Calculated properties

DFT (PBE) run on ScGa2N3 (P3m1, no. 156) finished: atomic volume = 12.7 Å3/atom
DFT (PBEsol) run on Ru2PtNi (P4mm, no. 99), (001) plane strained biaxially by -1.2% finished: atomic volume = 12.9 Å3/atom
DFT (PBEsol) run on MnCoB4 (Pmm2), +2.4% biaxial strain in the (001) plane finished: atomic volume = 7.9 Å3/atom
SevenNet-l3i5 (machine-learned potential) run on Mg4N (Pm-3m, no. 221) finished: atomic volume = 16.6 Å3/atom
DFT (PBEsol) run on Na6S5O (P31m, no. 157), (0001) plane strained biaxially by -0.5% finished: atomic volume = 20.6 Å3/atom
DFT (PBEsol) run on AlMoN2 (P-3m1, no. 164) finished: atomic volume = 9.1 Å3/atom
CHGNet 0.3.0 (machine-learned potential) run on Ga2AsSb (R3m, no. 160), under uniaxial strain of +1.5% in the [0001] direction finished: atomic volume = 26.7 Å3/atom
DFT (r2SCAN) run on chalcopyrite MgSiAs2 (I-42d) finished: atomic volume = 23.4 Å3/atom
SevenNet-l3i5 (machine-learned potential) run on C15 CaPd2 (Fd-3m, no. 227) finished: atomic volume = 19.4 Å3/atom
PET-OMAD-S (machine-learned potential) run on MgHgSeTe (Pmm2) finished: atomic volume = 30.6 Å3/atom
DFT (PBEsol) run on Hg5SSe2Te2 (Imm2, no. 44) finished: atomic volume = 30.4 Å3/atom
SevenNet-l3i5 (machine-learned potential) run on MgCdZnO3 (Cm) finished: atomic volume = 13.7 Å3/atom
DFT (PBEsol) run on L12 Fe3Ga finished: atomic volume = 11.8 Å3/atom [observed: volume 12.45 Å³/atom (diffraction)]
DFT (r2SCAN) run on Sr2HfZrO6 (P21/c, no. 14), (001) plane strained biaxially by +2.4% finished: atomic volume = 14.2 Å3/atom
DFT (PBE) run on CuAlSi2O6 (C2/c) finished: atomic volume = 14.1 Å3/atom
SevenNet-0+D3(BJ) (machine-learned potential) run on Ga5AlN6 (P3m1, no. 156) finished: atomic volume = 11.3 Å3/atom
MACE-MPA-0 (machine-learned potential) run on CaCdAsI (Pmm2, no. 25), under uniaxial strain of +2% in the [001] direction finished: atomic volume = 38.7 Å3/atom
DFT (PBEsol) run on HfTiO4 (I-4m2, no. 119), (001) plane strained biaxially by -1% finished: atomic volume = 12.5 Å3/atom
DFT (PBEsol) run on ScAl7N8 (Cm, no. 8) finished: atomic volume = 10.9 Å3/atom
PET-OMat-S (machine-learned potential) run on CePtIn (P-62m, no. 189), (0001) plane strained biaxially by +0.5% finished: atomic volume = 23.1 Å3/atom
DFT (PBE) run on CsRbCl8 (Pc, no. 7) (remark: doubtful) finished: atomic volume = 34.1 Å3/atom
DFT (r2SCAN) run on BaTiTe3 (P63/mmc), -1% biaxial strain in the (0001) plane finished: atomic volume = 32.2 Å3/atom
PET-OMAD-S (machine-learned potential) run on MoSi2-type OsAl2, (001) plane strained biaxially by -1.6% finished: atomic volume = 13.5 Å3/atom
MACE-MPA-0 (machine-learned potential) run on rutile GeO2 (P42/mnm), -1% biaxial strain in the (100) plane finished: atomic volume = 9.6 Å3/atom [observed: unstrained GeO2 (P42/mnm): volume 9.23 Å³/atom (diffraction)]
MACE-MPA-0 (machine-learned potential) run on PtNi3Ge2Si2 (Pm, no. 6), under uniaxial strain of +2% in the [001] direction finished: atomic volume = 13.8 Å3/atom
PET-OMat-S (machine-learned potential) run on BaSb2 (P21/m, no. 11), (001) plane strained biaxially by +3% finished: atomic volume = 37.0 Å3/atom
DFT (r2SCAN) run on Mo5Ge3 (I4/mcm, no. 140) finished: atomic volume = 15.0 Å3/atom
DFT (PBEsol) run on KYNiO3 (Imm2, no. 44) finished: atomic volume = 12.7 Å3/atom
DFT (PBE) run on GeSiO4 (C2, no. 5), (001) plane strained biaxially by -1.6% finished: atomic volume = 15.5 Å3/atom
DFT (PBEsol) run on Ga3N2As (P3m1, no. 156) finished: atomic volume = 14.6 Å3/atom
PBE+D3(BJ) run on Tl4Ga4SSe7 (P3m1, no. 156) finished: atomic volume = 27.1 Å3/atom
MACE-MPA-0 (machine-learned potential) run on Fe3CoPdNi (Amm2), +0.75% uniaxial strain along [001] finished: atomic volume = 12.4 Å3/atom